DFT results

PbGe4 [#44]
functional: DFT-PBEsol
mean atomic volume: 26 Å3/atom

YTi2Co2 [I4/mmm]
functional: DFT-PBEsol
mean atomic volume: 16 Å3/atom

Sr2Ga2Ge [#12]
functional: DFT-PBEsol
mean atomic volume: 26 Å3/atom

CaMgAg3AuIn2 [#8]
functional: DFT-r2SCAN
mean atomic volume: 20 Å3/atom

Au6ZnCu [#123]
functional: PET-OMat-S (machine-learned potential)
mean atomic volume: 17 Å3/atom

CsCl-type PtAl
functional: DFT-PBEsol
mean atomic volume: 14 Å3/atom

FeRh2Co [#119]
functional: MACE-MPA-0 (machine-learned potential)
mean atomic volume: 13 Å3/atom

Sc3UCo6Ge2 [P3m1]
functional: DFT-HSE06
mean atomic volume: 14 Å3/atom

Zr8Ir5RhCo2 [#8]
functional: DFT-r2SCAN
mean atomic volume: 18 Å3/atom

AgCu3Au4Sn4 [C2/m]
functional: DFT-PBEsol
mean atomic volume: 18 Å3/atom

CaZr4Zn5 [P4/mmm]
functional: vdW-DF-C09
mean atomic volume: 19 Å3/atom

Mg2HgZnTe4 [P3m1]
functional: DFT-PBEsol
mean atomic volume: 32 Å3/atom

SrMg3La2 [P4/mmm]
functional: DFT-r2SCAN
mean atomic volume: 33 Å3/atom

Zr2NbAu [#123]
functional: DFT-PBEsol
mean atomic volume: 19 Å3/atom

Sc4Ir3RhPt4Zn4 [#215]
functional: DFT-PBEsol
mean atomic volume: 15 Å3/atom

ordered Nb0.5Ta0.5W [#71]
functional: DFT-r2SCAN
mean atomic volume: 17 Å3/atom

TlSe-type thallium indium ditelluride
functional: PET-OMat-S (machine-learned potential)
mean atomic volume: 35 Å3/atom
experiment: volume 32.28 Å³/atom (diffraction)

PrNi2In [#51]
functional: DFT-r2SCAN
mean atomic volume: 19 Å3/atom

Fe5IrCo8 [#38]
functional: DFT-r2SCAN
mean atomic volume: 12 Å3/atom

Cs2Rb2Na4Se3S [#107]
functional: DFT-PBEsol
mean atomic volume: 31 Å3/atom

Ti2PSe2 [#166]
functional: r2SCAN+D3(BJ)
mean atomic volume: 19 Å3/atom

Cs2Hg3Sn2S8 [P-1]
functional: optB88-vdW
mean atomic volume: 30 Å3/atom

Ca2Cu2Ga [#71]
functional: MACE-MPA-0 (machine-learned potential)
mean atomic volume: 21 Å3/atom

ScTi2Zn6 [#191]
functional: DFT-PBEsol
mean atomic volume: 15 Å3/atom

Hf2NbCN2 [#107]
functional: PET-OMat-S (machine-learned potential)
mean atomic volume: 12 Å3/atom

NiAu4 [#87]
functional: MACE-MPA-0 (machine-learned potential)
mean atomic volume: 17 Å3/atom

lead(II) oxide (PbO) [#225]
functional: SevenNet-0 (machine-learned potential)
mean atomic volume: 18 Å3/atom
experiment: PbO (P4/nmm): volume 19.63 Å³/atom (78 K, diffraction)

C14 Laves phase TiCr2
functional: SevenNet-l3i5 (machine-learned potential)
mean atomic volume: 13 Å3/atom
experiment: volume 14.05 Å³/atom (diffraction)

SrFeSn3 [#42]
functional: SevenNet-0 (machine-learned potential)
mean atomic volume: 26 Å3/atom

Ti4Mn3Pd [#123]
functional: DFT-PBEsol
mean atomic volume: 13 Å3/atom

Hf4AlGaS [#2]
functional: DFT-r2SCAN
mean atomic volume: 19 Å3/atom

silver antimony telluride (AgSbTe2) [#12]
functional: PET-OMat-S (machine-learned potential)
mean atomic volume: 29 Å3/atom
experiment: AgSbTe2 (P4/mmm): volume 27.91 Å³/atom (293 K, diffraction)